Calculated properties

## NbSe2IBr (P-1)
HSE06 results
computed band gap: 1.79 eV

## PbNaKS2 (C2/m)
HSE06 results
computed band gap: 2.33 eV

## Na3ScB2O6 (P21/c)
HSE06 results
computed band gap: 5.56 eV

## AgBiSnSe3 (P21/m)
HSE06 results
computed band gap: 1.25 eV

## TiCs2I4F2 (C2/m)
HSE06 results
computed band gap: 1.76 eV

## WIn2O6 (P212121)
HSE06 results
computed band gap: 4.21 eV

## C6H10N4 (P21/c)
r2SCAN+rVV10 results
computed band gap: 3.06 eV

## La8Ni2Ru (C2/m)
r2SCAN results
computed band gap: 0.00 eV

## HgAgF4 (I4/mcm)
HSE06 results
computed band gap: 2.95 eV

## WBrCl3 (P-1)
HSE06 results
computed band gap: 1.16 eV

## GaSc3 (Immm)
r2SCAN results
computed band gap: 0.00 eV

## KLiRuCl6 (P-31c)
HSE06 results
computed band gap: 1.78 eV

## orthorhombic barium fluoride
GW (G0W0 from r2SCAN) results
computed band gap: 10.93 eV
lab value: BaF2 (Fm-3m): band gap = 10.5 eV

## Bi2CaF11 (Ibam)
HSE06 results
computed band gap: 0.00 eV

## CuBF5 (P4/n)
HSE06 results
computed band gap: 4.83 eV

## ZrAuIn2 (P4/mmm)
r2SCAN results
computed band gap: 0.00 eV

## Sn2Pd8Mg (Immm)
r2SCAN results
computed band gap: 0.00 eV

## BaLaFeNbO6 (I-4)
HSE06 results
computed band gap: 2.48 eV

## Ce3Th2PaN6 (C2/m)
HSE06 results
computed band gap: 0.00 eV

## FeTaB4 (P6/mmm)
r2SCAN results
computed band gap: 0.00 eV

## Au3CuGe (P21/m)
HSE06 results
computed band gap: 0.00 eV

## Pt3Pd5 (I-4m2)
HSE06 results
computed band gap: 0.00 eV

## Cu3Er2CsSe5 (Cmcm)
HSE06 results
remark: 4f levels left out
computed band gap: 2.13 eV

## RhLa (Pnma)
r2SCAN results
computed band gap: 0.00 eV

## La3CI5 (P-1)
HSE06 results
computed band gap: 0.55 eV

## SrGdCuTe2S (Cmcm)
HSE06 results
computed band gap: 1.14 eV

## Cr2Mo (Fd-3m)
r2SCAN results
computed band gap: 0.00 eV

## AgTeSe3 (C2/m)
HSE06 results
computed band gap: 0.00 eV

## Ca3Si4 (P63/m)
HSE06 results
computed band gap: 0.72 eV
lab value: Ca3Si4 (P63/m): band gap = 0.63 eV (indirect; film composition close to Ca3Si4)

## Ga8Pt3Pd2 (Cmmm)
r2SCAN results
computed band gap: 0.00 eV

## C19H15F3N2 (P-1)
HSE06 results
computed band gap: 3.54 eV

## wolframite-type magnesium molybdate
GW (G0W0 from r2SCAN) results
computed band gap: 4.35 eV
lab value: MgMoO4 (C2/m): band gap = 4.97 eV (single crystal, optical absorption edge)